Simulation summary

* SnZnTe2 [P-4m2, no. 115]: DFT-LDA lowest optical phonon frequency at Γ (imaginary shown as negative) 26.79 cm^-1
* BiSbSeTe2 [R3m]: PET-OMat-S+D3(BJ) (machine-learned potential) mean atomic volume 30.6 Å³ per atom
* Li4Ti3Cr2O12 [P-1, no. 2]: PBE+U formation enthalpy -2.77 eV per atom
* FeNiB2 [Amm2, no. 38], (001) plane strained biaxially by +1.2%: GGA-PBE lattice parameter along the a axis 3.031 Å, unit-cell parameter b 2.949 Å, lattice parameter c 7.284 Å, mass density 6.945 g cm⁻³, mean distance to the closest neighbouring atom 1.959 Å, shortest center-to-vertex distance in the Fe coordination polyhedron 2.100 Å
* NbTaS2Se2 [P3m1, no. 156]: PBE+D3(BJ) lattice parameter along the a axis 3.364 Å, lattice parameter c 12.26 Å, mass density 6.854 g cm⁻³, mean distance to the closest neighbouring atom 2.506 Å, shortest center-to-vertex distance in the S coordination polyhedron 2.454 Å, longest S bond length in the first coordination shell 2.462 Å
* AlN [F-43m, no. 216]: PBE0 calculated Eg (direct) 6.449 eV [experimental value: AlN (F-43m): smallest direct gap = 5.93 eV (film, spectroscopic ellipsometry)]
* In2AsSb [P-4m2, no. 115]: GGA-PBE formation enthalpy -0.16 eV per atom
* Ir2PtNiSi4 [Pm, no. 6]: revTPSS calculated Eg 0.00 eV
* Hf2TiGeO8 [P2, no. 3], uniaxial [001] strain of +1.5%: r²SCAN lattice parameter along the a axis 5.425 Å, unit-cell parameter b 5.421 Å, lattice parameter c 5.776 Å, mass density 6.744 g cm⁻³, mean distance to the closest neighbouring atom 1.926 Å, shortest center-to-vertex distance in the Hf coordination polyhedron 2.031 Å
* Ge3Sn [Cmmm, no. 65]: GGA-PBE density of states within about 0.2 eV of the Fermi energy 0.436 states/eV per atom
* InGaAlN3 [Cm], -1.2% biaxial strain in the (010) plane: GGA-PBE electron band mass 0.16 m₀
* Hf2Ti2CN3 [Pmm2], +1.5% biaxial strain in the (010) plane: GGA-PBE lattice parameter along the a axis 3.183 Å, unit-cell parameter b 4.422 Å, lattice parameter c 6.346 Å, mass density 9.422 g cm⁻³, mean distance to the closest neighbouring atom 2.199 Å, shortest center-to-vertex distance in the C coordination polyhedron 2.211 Å
* TaNbCo6 [P-6m2, no. 187], (0001) plane strained biaxially by +2.4%: GGA-PBEsol density of states within about 0.2 eV of the Fermi energy 1.021 states/eV per atom, strain energy 21.00 meV/atom, average in-plane normal stress (+ tensile, − compressive) 11.48 GPa
* CuInW2O8 [P2, no. 3], uniaxial [001] strain of +2%: GGA-PBE calculated Eg 0.54 eV
* Cd2ZnSe3 [I4/mmm, no. 139]: rev-vdW-DF2 (remark: doubtful) density of states within about 0.2 eV of the Fermi energy 0.236 states/eV per atom
* YInGa2O6 [P-3m1, no. 164]: MACE-MPA-0 (machine-learned potential) (remark: without LO-TO splitting) top zone-centre optical mode 671 cm^-1
* L12 NbRu3 [Pm-3m, no. 221]: MACE-MPA-0 (machine-learned potential) bulk modulus K 248 GPa
* CaCo2O4 [Cmcm, no. 63]: r²SCAN mean atomic volume 9.4 Å³ per atom
* HfZrSn2Se8, sheet, -2.4% uniaxial strain in its plane, at right angles to a shortest lattice vector: GGA-PBE workfunction 5.73 eV
* CrW3CN3 [P3m1, no. 156]: PET-OMat-S (machine-learned potential) (remark: without LO-TO splitting) top zone-centre optical mode 676 cm^-1
* TiReSe4 [P-6m2, no. 187]: GGA-PBE net magnetic moment μ 0.05 μB per atom
* InGaPAs [P3m1, no. 156], (0001) plane strained biaxially by -2.4%: DFT-LDA (remark: without LO-TO splitting) top zone-centre optical mode 336 cm^-1
* Cu2IrGa [Fm-3m, no. 225]: GGA-PBEsol formation enthalpy 0.02 eV per atom
* Mg4TeSe3 [R3m, no. 160]: MACE-MPA-0 (machine-learned potential) (remark: without LO-TO splitting) top zone-centre optical mode 305 cm^-1
* MnBiSbTe4, atomically thin sheet, strained +2.4% along both in-plane axes: r2SCAN+rVV10 electron band mass 0.11 m₀
* Rb2PdC2 [P-3m1, no. 164]: PET-MAD-S 1.6+D3(BJ) (machine-learned potential) mean atomic volume 25.6 Å³ per atom [experimental value: volume = 26.30 Å³/atom (diffraction)]
* GeAs2-type SiP2: PBE+D3(BJ) mean atomic volume 18.8 Å³ per atom [experimental value: SiP2 (Pa-3): volume = 15.28 Å³/atom (diffraction)]
* K2TaNbO6 [P4mm, no. 99], (001) plane strained biaxially by -2%: r²SCAN strain energy 14.07 meV/atom, average in-plane normal stress (+ tensile, − compressive) -8.262 GPa
* ScGaN2 [R-3m, no. 166], uniaxial [0001] strain of -0.75%: GGA-PBE electron band mass 0.51 m₀
* LuSi2NbO8 [I-4m2, no. 119], (001) biaxial strain, ε∥ = +3%, ε⊥ = 0: SevenNet-l3i5+D3(BJ) (machine-learned potential) strain energy 26.59 meV/atom, average in-plane normal stress (+ tensile, − compressive) 11.73 GPa
* MgZnSSe [P4/mmm, no. 123]: GGA-PBEsol (remark: doubtful) density of states within about 0.2 eV of the Fermi energy 0.097 states/eV per atom
* Ta2Nb2AsP3 [Pmm2], +1.2% uniaxial strain along [100]: r2SCAN+rVV10 (remark: doubtful: the k-mesh, or the interpolation on it, may be too coarse) density of states within about 0.2 eV of the Fermi energy 0.106 states/eV per atom